Computed values

Within LDA, cubic rocksalt (B1) GaN doped with silicon on 12.5% of the cation sites, charge-balanced by vacancies on 4.17% of the cation sites (fully relaxed Ga40Si6N48 supercell, one special quasi-random structure) (remark: not checked against measurements) is found to have a lattice constant a of 4.151 Å. Within r2SCAN+rVV10, ZrO2:Ce (Pca2₁, Ce on 6.25% of cation sites) ((111) epitaxial film, -2% biaxial strain, alloy modeled by one Zr30Ce2O64 SQS) (remark: not checked against measurements) is found to have a lattice constant a of 5.237 Å, a unit-cell dimension along the b axis of 5.058 Å and a unit-cell edge c of 5.086 Å. Within LDA, polar orthorhombic (Pca21) HfO2 with La on 6.25% of the cation sites and Nb on 6.25% of the cation sites ((001) film at 0% biaxial strain, one quasi-random Hf28La2Nb2O64 cell) (remark: not checked against measurements) is found to have a lattice constant a of 5.203 Å, a unit-cell dimension along the b axis of 5.017 Å and a unit-cell edge c of 5.034 Å. Within r2SCAN, rock salt AlN with Zn on 12.5% of the cation sites and compensating vacancies on 4.17% of the N sites (stress-free, one quasi-random Al42Zn6N46 cell) (remark: not checked against measurements) is found to have a lattice constant a of 4.082 Å. Within r2SCAN, polar o-HfO2 with 12.5% of the cations replaced by Cr and 3.12% of the O sites left vacant as compensation (fully relaxed Hf28Cr4O62 supercell, one special quasi-random structure) (remark: not checked against measurements) is found to have a lattice constant a of 5.221 Å, a unit-cell dimension along the b axis of 5.003 Å and a unit-cell edge c of 5.057 Å. Within LDA, La,F-codoped polar orthorhombic ZrO2 (Pca2₁) with La on 3.12% of cation sites and F on 1.56% of anion sites (fully relaxed Zr31LaO63F supercell, one special quasi-random structure) (remark: not checked against measurements) is found to have a lattice constant a of 5.228 Å, a unit-cell dimension along the b axis of 5.038 Å and a unit-cell edge c of 5.054 Å. wurtzite Al0.75Sc0.25N with 8.33% Ca and 8.33% Ti on the cation sublattice (fully relaxed Al28Sc12Ti4Ca4N48 supercell, one special quasi-random structure) was studied in r2SCAN+rVV10 (remark: not checked against measurements), where its lattice constant a equals 3.304 Å and its unit-cell edge c equals 5.012 Å. Within r2SCAN, Bi3In4Pb (I4/mcm, no. 140) (remark: without dispersion, so weakly bound layers or chains may lie too far apart) is found to have an a of 8.473 Å and a unit-cell edge length c of 13.286 Å. polar o-ZrO2 with 6.25% of the cations replaced by Zn and 3.12% of the O sites left vacant as compensation (fully relaxed Zr30Zn2O62 supercell, one special quasi-random structure) was studied in r2SCAN (remark: not checked against measurements), where its lattice constant a equals 5.262 Å, its unit-cell dimension along the b axis equals 5.076 Å and its unit-cell edge c equals 5.111 Å. Within LDA, an anatase TiO2 supercell of 8 formula units with 1 Ti replaced by Pb and 1 O vacancy (most stable configuration found, fully relaxed cell, Cm symmetry, parent anatase axes a ≤ b) (remark: not checked against measurements; the anatase cell is partly reconstructed) is found to have an a of 3.591 Å, a length of lattice vector b of 3.784 Å, a cell parameter along the c axis of 10.500 Å, a unit-cell volume per formula unit (V/Z) of 35.26 Å³ and a max. cell-angle deviation from 90° of 8.6 degrees. polar orthorhombic (Pca21) ZrO2 with Al on 12.5% of the cation sites and Nb on 12.5% of the cation sites (fully relaxed Zr24Al4Nb4O64 supercell, one special quasi-random structure) was studied in r2SCAN (remark: not checked against measurements), where its lattice constant a equals 5.344 Å, its unit-cell dimension along the b axis equals 4.986 Å and its unit-cell edge c equals 5.056 Å. Within r2SCAN+rVV10, wurtzite GaN with In on 16.7% of the cation sites (stress-free, one quasi-random Ga40In8N48 cell) (remark: not checked against measurements) is found to have a lattice constant a of 3.236 Å and a unit-cell edge c of 5.260 Å. layered hexagonal phase of GaN containing magnesium at 12.5% and titanium at 12.5% of the cation sites, constrained to stay flat (fully relaxed Ga36Mg6Ti6N48 supercell, one special quasi-random structure) was studied in r2SCAN+rVV10 (remark: not checked against measurements), where its lattice constant a equals 3.358 Å and its unit-cell edge c equals 4.561 Å. Within r2SCAN, Be17Hf2 (R-3m, no. 166) is found to have an a (hexagonal axes) of 7.467 Å and a c (hexagonal axes) of 10.898 Å. Within r2SCAN+rVV10, sphalerite-type GaN with Mg and Nb occupying 4.17% and 2.08% of the cation sublattice, respectively (fully relaxed Ga45Mg2NbN48 supercell, one special quasi-random structure) (remark: not checked against measurements) is found to have a lattice constant a of 4.506 Å. As measured, Au3Ca5 (I4/mcm) has a = 7.867, c = 14.39 Å (diffraction). Within r2SCAN, Au3Ca5 (I4/mcm, no. 140) is found to have an a of 7.806 Å and a unit-cell edge length c of 14.567 Å.